DFT results

Task: estimate the MACE-MPA-0 (machine-learned potential) result for a neutral Ru vacancy in marcasite-type RuAs2 [Pnnm] (24-atom cell, Ru-rich).
Answer: defect formation energy 2.6 eV

When InSe (layered, R3m) is measured, the electron affinity is 4.45 eV (few layers).
Q: What does HSE06@PBE give for a freestanding sheet of monoclinic InSe (layer count 3)?
A: The electron affinity is 3.8 eV.

Q: What does optB88-vdW give for a neutral N vacancy in C1 Hf1 N1 Ti1 [R3m, #160] (28-atom simulation cell, with respect to the elemental phases) (remark: doubtful: it includes the strain energy of another functional's geometry)?
A: The defect formation energy is 3.4 eV.

Task: estimate the DFT-PBEsol result for a C2 Mo1 Si1(11-20) slab [P63mc, #186] (4.6 Å thick layer).
Answer: surface energy 2.0 J/m²